Calculated properties

crystal  symmetry  case  method  remark  result  observed
NaCaCoH$_6$ (sodium calcium cobalt hydride)  F$\bar{4}$3m  -  M11-L  -  electron band mass 0.84 m₀  -
D022 TaPd$_3$  -  [100] axis strained uniaxially by +1.2%  r2SCAN meta-GGA  without LO-TO splitting  highest phonon wavenumber at q = 0 (without LO–TO splitting) 213 cm⁻¹  -
Al2SnSi3O11  P1  -  optB88-vdW  -  hole conductivity effective mass (directional harmonic mean) 3.746 m₀  -
ScInAl2N4  P-4m2  -2.4% biaxial strain in the (100) plane  PET-MAD-S 1.6 (machine-learned potential)  -  average lattice thermal conductivity at 300 K 69.54 W/mK; lattice thermal conductivity perpendicular to the c axis at 300 K 89.02 W/mK; c-axis lattice thermal conductivity at 300 K 30.57 W/mK; directionally averaged lattice thermal conductivity at 300 K without isotope scattering 69.83 W/mK  -
Li$_2$BaSe$_2$ (lithium barium selenide)  P$\bar{3}$m1  -  r2SCAN meta-GGA  -  electron band mass 0.63 m₀  -
GeSi$_2$  Imma  [010] axis strained uniaxially by -1%  r2SCAN meta-GGA  -  cell length a 3.899 angstrom; lattice parameter b 11.57 angstrom; lattice parameter c 5.528 angstrom; calculated density 3.430 g cm⁻³; average nearest-neighbor distance 2.361 angstrom; shortest bond length from Ge to its first coordination sphere 2.392 angstrom  -
chalcopyrite BeSnAs2  I-42d  -  DFT-LDA  -  volume per atom 21 Å³/atom  -
ordered Sn$_{0.2}$Si$_{0.8}$C  I$\bar{4}$m2  -  GFN1-xTB (tight binding)  without LO-TO splitting  highest phonon wavenumber at q = 0 (without LO–TO splitting) 791 cm⁻¹  -
Hf-Lu-Au compound HfLu$_2$Au  P4/mmm  -  MS-B86bl  -  formation enthalpy -0.4 eV per atom  -
YNiGe$_2$ (yttrium nickel germanide)  Amm2  -  PET-OMat-S (machine-learned potential)  -  min. optical phonon freq. at Γ (imag. as negative) 15.17 cm⁻¹  -
ordered Ta$_{0.5}$Nb$_{0.5}$N  Pmma  -  vdW-DF-cx  -  volume per atom 11 Å³/atom  -
BaCdO$_2$ (barium cadmium oxide)  P3$_1$21  -  DFT (PBEsol)  doubtful  hole conductivity effective mass (directional harmonic mean) 5.344 m₀  -
Ga5P2Sb3  Imm2  -  PBEsol+D3(BJ)  doubtful: the gap is so narrow that the bands may be crossed or inverted  calculated E$_g$ 0.1 eV  GaP0.40Sb0.60 (alloy, zinc blende, F-43m): band gap = 1.04 eV (film, 300 K, spectroscopic ellipsometry)
In$_5$Al$_2$P$_7$ (indium aluminum phosphide)  R3m  -  PET-OMat-S (machine-learned potential)  -  C$_{44}$ 30.75 GPa; Poisson's ratio (Voigt–Reuss–Hill average) 0.272; empirical Vickers hardness estimate 5.227 GPa; longitudinal sound speed in the polycrystalline material 5.222 km/s; polycrystalline shear wave velocity 2.923 km/s; Debye temperature from elastic constants 332.4 K  -
Nb3ReS8  R3m  -  rVV10  doubtful  hole conductivity effective mass (directional harmonic mean) 1.160 m₀  -
Cr-Ga compound CrGa  Cmcm  -  HSE12s  doubtful: it relaxed to a cell whose proportions differ from the given one's by over 8%  min. optical phonon freq. at Γ (imag. as negative) 85.90 cm⁻¹  -
TiTa$_2$Si$_2$ (titanium tantalum silicide)  P4/mbm  -  PET-MAD-S 1.6 (machine-learned potential)  without LO-TO splitting  highest phonon wavenumber at q = 0 (without LO–TO splitting) 473 cm⁻¹  -
Bi-Pd-Rh compound Bi$_8$Pd$_3$Rh  C2/m  -  r2SCAN meta-GGA  -  volume per atom 25 Å³/atom  -
SrLaAsS  R3m  [11$\bar{2}$0], [0001] shear strain component = +3.6%  r2SCAN meta-GGA  -  average nearest-neighbor distance 3.001 angstrom; shortest bond length from La to its first coordination sphere 2.975 angstrom; maximum first-shell bond length around lanthanum 3.110 angstrom  -
dihafnium nitride (Hf$_2$N)  Pnnm  -  HSE12s  doubtful: it includes the strain energy of another functional's geometry  energy per atom referenced to the P$\bar{3}$m1 structure 16.85 meV/atom  -
wurtzite CdTe  P63mc  +1% uniaxial strain along [0001], other dimensions held  HSE06 hybrid DFT  -  average nearest-neighbor distance 2.849 angstrom; shortest bond length from Te to its first coordination sphere 2.849 angstrom; maximum first-shell bond length around tellurium 2.861 angstrom  -
α-Sr$_2$VO$_4$  -  -  r2SCAN meta-GGA  -  volume per atom 13 Å³/atom  volume = 13.22 Å³/atom (diffraction)
Ca$_2$PdO$_4$ (calcium palladium oxide)  Cmmm  -  DFT-LDA  doubtful  hole conductivity effective mass (directional harmonic mean) 1.740 m₀  -
InAl3P2Sb2  R3m  +1% biaxial strain in the (0001) plane  r2SCAN meta-GGA  -  calculated smallest valence-to-conduction band gap at the same k-point 0.856 eV  -
VGeP  P4/nmm  -  r2SCAN meta-GGA  -  volume per atom 14 Å³/atom  -
SrPt$_3$P (strontium platinum phosphide)  I4mm  -  r²SCAN+SOC  -  D(E) averaged from about 0.2 eV below to about 0.2 eV above E$_F$ 0.629 states/eV per atom  -
TaNb3N4  Cm  -  PET-OMAD-S (machine-learned potential)  -  formation enthalpy -1.3 eV per atom  -
Sc-Pt-In compound ScPt$_6$In  P4/mmm  -  r²SCAN+SOC  -  D(E) averaged from about 0.2 eV below to about 0.2 eV above E$_F$ 0.664 states/eV per atom  -
LaCuO$_3$ (lanthanum copper oxide)  R$\bar{3}$c  [0001] axis strained uniaxially by +2.4%  PET-OMat-S (machine-learned potential)  -  volume per atom 12 Å³/atom  unstrained LaCuO3 (R-3c): volume = 11.54 Å³/atom (diffraction)
BaLa$_2$Se$_3$ (barium lanthanum selenide)  P$\bar{3}$m1  [11$\bar{2}$0], [0001] shear strain component = +1.2%  DFT (PBEsol)  without LO-TO splitting  highest phonon wavenumber at q = 0 (without LO–TO splitting) 186 cm⁻¹  -
L10 VPt  -  +3% (100) biaxial strain  PET-OMat-S (machine-learned potential)  without LO-TO splitting  highest phonon wavenumber at q = 0 (without LO–TO splitting) 185 cm⁻¹  -
Cd$_2$Sn$_3$O$_8$ (cadmium tin oxide)  C2/m  -  HSE06 hybrid DFT  -  Debye temperature from elastic constants 343.0 K  -